At the PBEsol level, Au2AsPS8 in C2 shows a polycrystalline shear modulus in the Voigt-Reuss-Hill approximation of 11.76 GPa, a Hill-averaged Young's modulus of 29.50 GPa, a Poisson's ratio (Voigt–Reuss–Hill average) of 0.255, an isotropic aggregate V_P of 2.796 km/s and a polycrystalline transverse sound velocity of 1.604 km/s.

According to Stillinger-Weber (force field), CdZn4S2Te3 in No. 8 has a polycrystalline shear modulus in the Voigt-Reuss-Hill approximation of 29.76 GPa, a Hill-averaged Young's modulus of 78.26 GPa, a maximum zone-centre phonon frequency ω_max of the modelled cell of 427.6 cm⁻¹, an enthalpy of mixing ΔH_mix from the Imm2 end members Cd5S2Te3 and Zn5S2Te3 of -2.637 meV per atom, a Poisson's ratio (Voigt–Reuss–Hill average) of 0.315 and an isotropic aggregate V_P of 4.566 km/s.

At the PET-OMat-S (machine-learned potential) level, Pb2Ge7Si3 in No. 156 shows a polycrystalline shear modulus in the Voigt-Reuss-Hill approximation of 28.84 GPa, a Hill-averaged Young's modulus of 72.74 GPa, an elastic tensor component C11 of 89.74 GPa, an elastic tensor component C12 of 31.09 GPa, an elastic tensor component C13 of 27.72 GPa and an elastic tensor component C33 of 104.7 GPa.

According to MACE-MPA-0 (machine-learned potential), Co6Ti2ScLu3 in No. 8 has a polycrystalline shear modulus in the Voigt-Reuss-Hill approximation of 46.03 GPa, a Hill-averaged Young's modulus of 119.8 GPa, a maximum zone-centre phonon frequency ω_max of the modelled cell of 242.8 cm⁻¹, an enthalpy of mixing ΔH_mix from the Cmmm end members Sc2TiCo3 and Lu2TiCo3 of 5.107 meV per atom, a Poisson's ratio (Voigt–Reuss–Hill average) of 0.301 and an isotropic aggregate V_P of 4.233 km/s.

At the PBEsol level, Hg3BeMg2Te6 in No. 156 shows a polycrystalline shear modulus in the Voigt-Reuss-Hill approximation of 13.42 GPa, a Hill-averaged Young's modulus of 36.34 GPa, an elastic tensor component C11 of 59.81 GPa, an elastic tensor component C12 of 31.80 GPa, an elastic tensor component C13 of 29.31 GPa and an elastic tensor component C33 of 73.64 GPa.

According to SevenNet-0 (machine-learned potential), PtMo2HfS8 in No. 12 has a polycrystalline shear modulus in the Voigt-Reuss-Hill approximation of 15.68 GPa, a Hill-averaged Young's modulus of 41.73 GPa, a Poisson's ratio (Voigt–Reuss–Hill average) of 0.330, an isotropic aggregate V_P of 3.266 km/s, a polycrystalline transverse sound velocity of 1.644 km/s and a Debye characteristic temperature from elastic data of 203.6 K.

At the r²SCAN level, LiNa2H3I2ClBr3 in No. 1 shows a polycrystalline shear modulus in the Voigt-Reuss-Hill approximation of 2.16 GPa, a Hill-averaged Young's modulus of 5.84 GPa, a maximum zone-centre phonon frequency ω_max of the modelled cell of 2434 cm⁻¹, a Poisson's ratio (Voigt–Reuss–Hill average) of 0.350, an isotropic aggregate V_P of 1.849 km/s and a polycrystalline transverse sound velocity of 0.888 km/s.

At the PET-OMAD-S (machine-learned potential) level, Cd2SeTe in No. 122 shows a polycrystalline shear modulus in the Voigt-Reuss-Hill approximation of 13.41 GPa, a Hill-averaged Young's modulus of 36.60 GPa, an elastic tensor component C11 of 55.16 GPa, an elastic tensor component C12 of 39.93 GPa, an elastic tensor component C13 of 40.30 GPa and an elastic tensor component C33 of 55.41 GPa.

At the PET-OMat-S+D3(BJ) (machine-learned potential) level, AgHSe in No. 39 shows a polycrystalline shear modulus in the Voigt-Reuss-Hill approximation of 7.46 GPa, a Hill-averaged Young's modulus of 19.63 GPa and a Poisson's ratio (Voigt–Reuss–Hill average) of 0.315.

According to PET-MAD-S 1.6 (machine-learned potential), SnPdTi6 in No. 200 has a polycrystalline shear modulus in the Voigt-Reuss-Hill approximation of 50.47 GPa, a Hill-averaged Young's modulus of 132.4 GPa, an elastic tensor component C11 of 198.4 GPa, an elastic tensor component C12 of 76.42 GPa, an elastic tensor component C44 of 44.46 GPa and a Poisson's ratio (Voigt–Reuss–Hill average) of 0.311.

According to PET-OMat-S (machine-learned potential), InYSSe in No. 160 has a polycrystalline shear modulus in the Voigt-Reuss-Hill approximation of 14.19 GPa, a Hill-averaged Young's modulus of 36.31 GPa, an elastic tensor component C11 of 62.87 GPa, an elastic tensor component C12 of 18.24 GPa, an elastic tensor component C13 of 12.65 GPa and an elastic tensor component C33 of 40.79 GPa.

At the PBEsol level, GaAl2SbAs2 in Imm2 shows a polycrystalline shear modulus in the Voigt-Reuss-Hill approximation of 36.33 GPa, a Hill-averaged Young's modulus of 91.75 GPa, a Poisson's ratio (Voigt–Reuss–Hill average) of 0.263, an empirical Vickers hardness estimate of 5.486 GPa and an isotropic aggregate V_P of 5.056 km/s.

At the PET-OMat-S (machine-learned potential) level, BiTlNa2I6 in No. 146 shows a polycrystalline shear modulus in the Voigt-Reuss-Hill approximation of 4.26 GPa, a Hill-averaged Young's modulus of 11.43 GPa, an elastic tensor component C11 of 16.98 GPa, an elastic tensor component C12 of 9.25 GPa, an elastic tensor component C13 of 9.58 GPa and an elastic tensor component C33 of 17.60 GPa.

At the MACE-MPA-0 (machine-learned potential) level, Y2NO in No. 166 shows a polycrystalline shear modulus in the Voigt-Reuss-Hill approximation of 95.86 GPa, a Hill-averaged Young's modulus of 235.3 GPa, an elastic tensor component C11 of 278.4 GPa, an elastic tensor component C12 of 83.93 GPa, an elastic tensor component C13 of 79.63 GPa and an elastic tensor component C33 of 253.8 GPa.

According to PET-MAD-S 1.6 (machine-learned potential), AlMoNb2 in No. 40 (remark: doubtful: the cell is unstable against strain in DFT) has a polycrystalline shear modulus in the Voigt-Reuss-Hill approximation of 77.78 GPa, a Hill-averaged Young's modulus of 200.6 GPa, a Poisson's ratio (Voigt–Reuss–Hill average) of 0.289, an isotropic aggregate V_P of 5.840 km/s, a polycrystalline transverse sound velocity of 3.179 km/s and a Debye characteristic temperature from elastic data of 413.4 K.

According to rVV10, Al2S2ClBr in No. 8 has a polycrystalline shear modulus in the Voigt-Reuss-Hill approximation of 10.51 GPa, a Hill-averaged Young's modulus of 26.60 GPa and a Poisson's ratio (Voigt–Reuss–Hill average) of 0.266.

At the PET-OMat-S (machine-learned potential) level, ZnV3 in No. 123 shows a polycrystalline shear modulus in the Voigt-Reuss-Hill approximation of 50.45 GPa, a Hill-averaged Young's modulus of 136.0 GPa, an elastic tensor component C11 of 228.9 GPa, an elastic tensor component C12 of 125.4 GPa, an elastic tensor component C13 of 116.4 GPa and an elastic tensor component C33 of 180.9 GPa.

At the LDA level, CdYCsCl6 in No. 149 shows a polycrystalline shear modulus in the Voigt-Reuss-Hill approximation of 4.97 GPa, a Hill-averaged Young's modulus of 13.32 GPa, an elastic tensor component C11 of 35.34 GPa, an elastic tensor component C12 of 21.58 GPa and an elastic tensor component C13 of 14.02 GPa.

At the SevenNet-0 (machine-learned potential) level, La2SrS2H4 in No. 139 shows a polycrystalline shear modulus in the Voigt-Reuss-Hill approximation of 33.58 GPa, a Hill-averaged Young's modulus of 85.86 GPa, an elastic tensor component C11 of 116.2 GPa, an elastic tensor component C12 of 42.16 GPa, an elastic tensor component C13 of 44.78 GPa and an elastic tensor component C33 of 89.45 GPa.

At the SevenNet-l3i5 (machine-learned potential) level, Zn3CuMgO5 in No. 44 shows a polycrystalline shear modulus in the Voigt-Reuss-Hill approximation of 31.27 GPa, a Hill-averaged Young's modulus of 86.46 GPa, a Poisson's ratio (Voigt–Reuss–Hill average) of 0.382, an isotropic aggregate V_P of 5.764 km/s, a polycrystalline transverse sound velocity of 2.516 km/s and a Debye characteristic temperature from elastic data of 367.1 K.

According to PBEsol, WScY5O12 in No. 1 has a polycrystalline shear modulus in the Voigt-Reuss-Hill approximation of 71.63 GPa, a Hill-averaged Young's modulus of 186.2 GPa, a maximum zone-centre phonon frequency ω_max of the modelled cell of 793.5 cm⁻¹, an enthalpy of mixing ΔH_mix from the R-3 end members Sc6WO12 and Y6WO12 of 4.599 meV per atom, a Poisson's ratio (Voigt–Reuss–Hill average) of 0.300 and an isotropic aggregate V_P of 6.551 km/s.

According to PET-OMAD-S+D3(BJ) (machine-learned potential), Zn4MgO5 in No. 160 has a polycrystalline shear modulus in the Voigt-Reuss-Hill approximation of 38.24 GPa, a Hill-averaged Young's modulus of 105.3 GPa, an elastic tensor component C11 of 212.7 GPa, an elastic tensor component C12 of 118.0 GPa, an elastic tensor component C13 of 101.9 GPa and an elastic tensor component C33 of 221.7 GPa.

At the PET-OMAD-S (machine-learned potential) level, Ca2AsI in No. 166 shows a polycrystalline shear modulus in the Voigt-Reuss-Hill approximation of 19.51 GPa, a Hill-averaged Young's modulus of 48.04 GPa, an elastic tensor component C11 of 64.89 GPa, an elastic tensor component C12 of 17.84 GPa, an elastic tensor component C13 of 15.40 GPa and an elastic tensor component C33 of 45.40 GPa.

According to PET-OMAD-S (machine-learned potential), tetragonal HfO2 (under 2.5 GPa pressure) has a polycrystalline shear modulus in the Voigt-Reuss-Hill approximation of 83.10 GPa, a Hill-averaged Young's modulus of 218.4 GPa, an elastic tensor component C11 of 392.6 GPa, an elastic tensor component C12 of 227.4 GPa, an elastic tensor component C13 of 66.03 GPa and an elastic tensor component C33 of 317.4 GPa. Experiment gives HfO2 (P21/c) at ambient pressure a shear modulus of 109.2 GPa (powder, sonic resonance at room temperature). Experiment gives HfO2 (monoclinic, P21/c) at ambient pressure a Young's modulus of 240 GPa (298 K).